According to HSE06, MnCo4Ga3 (space group R-3m) (-3.6% biaxial strain in the (0001) plane) (remark: doubtful: the run may have ended in a false, metastable or unconverged electronic or spin state) has a volume per atom of 12.7 Å3/atom. According to PET-OMat-S (machine-learned potential), IrSnTe (space group P2_1/c) (-3% (001) biaxial strain) has an energy relative to the unstrained structure of 31.86 meV per atom and an average in-plane normal stress (+ tensile, − compressive) of -7.566 GPa. According to r2SCAN, InAlAsSb (space group P3m1) has a lowest zone-center optical phonon frequency (negative if imaginary) of 46.91 1/cm, a mean κ_lat (T = 300 K) of 20.62 W/m·K, a lattice thermal conductivity perpendicular to the c axis at room temperature of 22.02 W/m·K, a lattice thermal conductivity in the c direction at room temperature of 17.83 W/m·K and an average κL at room temperature (isotopically pure) of 20.79 W/m·K. At the LDA level, CIrV2 (space group R-3m) (remark: doubtful: it includes the strain energy of another functional's geometry) shows an E_form of -0.57 eV atom⁻¹. At the vdW-DF-cx level, BiAsS3 (space group Pmn21) (remark: doubtful: it includes the strain energy of another functional's geometry) shows an enthalpy of mixing ΔH_mix from the Pnma end members As2S3 and Bi2S3 of 42.06 meV per atom. According to PET-OMat-S (machine-learned potential), GaH4InNa2 (space group Amm2) (uniaxially strained by +0.8% along [001]) has a volume per atom of 16.9 Å3/atom. According to SevenNet-0 (machine-learned potential), Mo2SnTi (space group Ama2) has an E_form of -0.30 eV atom⁻¹. At the r2SCAN level, Mg2PdAg (space group Fm-3m) shows a DOS within ~0.2 eV of EF of 0.313 states/eV per atom, an average Fermi velocity of 11.63 10⁵ m/s, a Drude ħω_p (rms average over x, y and z) of 8.298 eV and a ρ0λ averaged over transport directions of 8.603 10⁻¹⁶ Ω m². According to r2SCAN, Ni4W (space group R-3m) (fixed WPd4 cell) has a mean distance to the closest neighbouring atom of 2.701 Å and a mean distance between the nickel site and the 12 closest atoms of 2.774 Å. At the PBEsol level, Al5P3Se3 (space group Pmm2) (remark: doubtful) shows an ε∞ (isotropic average) of 7.352, a mean κ_lat (T = 300 K) of 10.69 W/m·K, an average κL at room temperature (isotopically pure) of 11.21 W/m·K and a long-wavelength refractive index n∞ averaged over polarisation directions of 2.712. According to EAM (force field), Cu3Co (space group Pm-3m) has a max. Γ phonon freq. (computed cell) of 291.8 1/cm. At the PBEsol+DMFT level, BiFeLa3 (space group R3m) (+2% (0001) biaxial strain) shows a largest local d moment surviving at long times in the paramagnet of 0.157 μ_B, a largest equal-time local magnetic moment of any d shell of 1.704 μ_B and a mass enhancement m*/m of 1.076. According to rVV10, HfSe6TiZr (space group Cm) has an E_form of -1.21 eV atom⁻¹. According to r2SCAN, SrPb4S5 (space group Immm) has a volume per atom of 26.9 Å3/atom. According to HSE06, LaCo2B2 (space group I4/mmm) (-3% biaxial strain in the (001) plane) (remark: without LO-TO splitting) has an ω_max(Γ) of 653 1/cm. According to PBEsol, 3R-copper indium oxide (uniaxially strained by -0.75% along [11-20]) has a volume per atom of 13.6 Å3/atom. Experiment gives unstrained CuInO2 (R-3m) a volume of 13.60 Å³/atom (diffraction).